- cubic TiMn15Ni16 (Fm-3m): DFT-r2SCAN volume 12.5 Å3/atom
- orthorhombic Lu2Cu2O5 (Pna21): DFT-HSE06 volume 12.6 Å3/atom [experimental value: volume 12.50 Å³/atom (diffraction)]
- trigonal Ti2Mn4Al3 (P-3m1): DFT-r2SCAN volume 14.2 Å3/atom
- rhombohedral ScTaN2 (R-3m): DFT-r2SCAN volume 10.8 Å3/atom